Computed values

ordered CdS0.5Te0.5 [P-4m2, tetragonal], biaxial ε_∥ = +1.5%, (001) plane; PBE+D3(BJ); energy relative to the unstrained cell 1.368 meV/atom; mean in-plane stress, positive in tension 0.564 GPa
CaC2-type strontium dicarbide; PBE; computed band gap 1.7 eV
zinc-blende ZnS, uniaxial strain ∥ [111]: +0.5%; PBE+D3(BJ); energy relative to the unstrained cell 0.160 meV/atom; uniaxial stress, positive in tension 0.588 GPa
beryllium telluride [F-43m, cubic], biaxial ε_∥ = +2.25%, (001) plane; GFN1-xTB (tight binding); energy relative to the unstrained cell 9.898 meV/atom; mean in-plane stress, positive in tension 3.224 GPa
D022 TaAl3 [I4/mmm], at 3 GPa; EAM (force field); volume 16 Å³/atom; vs lab value: TaAl3 (I4/mmm) at ambient pressure: volume 15.75 Å³/atom (293 K, diffraction)
alpha′-Ag3In [Pm-3m, cubic]; r2SCAN; mean Fermi velocity 12.67 10⁵ m/s; Drude plasma energy (mean over directions) 8.577 eV; resistivity times mean free path, ρλ (mean over directions) 9.121 10⁻¹⁶ Ω m²
WTiC [R3m]; PBEsol; computed band gap 0.0 eV
w-BN [P63mc]; revPBE+D3(BJ); volume 6 Å³/atom; vs lab value: BN (F-43m): volume 5.91 Å³/atom (diffraction)